Crystal  Symmetry  Functional  Result  expt.
NaGe2N3  Cmc21  HSE06  κL along a at room temperature (HSE06, BTE) 26.87 W/(m·K); κL along b at room temperature (BTE, HSE06) 33.52 W/(m·K); lattice thermal conductivity along the c axis at room temperature (BTE, HSE06) 34.15 W/(m·K); phonon mean-free-path at a normalised accumulated thermal conductivity of 0.5 at room temperature (Peierls–Boltzmann equation, HSE06) 197.5 nm; average lattice thermal conductivity without isotope scattering at room temperature from the Boltzmann transport equation using HSE06 32.39 W/(m·K); fractional four-phonon scattering rate Γ4/Γ_tot of heat-carrying phonons at room temperature from the HSE06 Boltzmann transport equation (BTE) 6.1 %  -
CaF2-type Ga2Pt  -  r²SCAN  atomic volume 17 Å^3/atom  volume 17.21 Å³/atom (diffraction)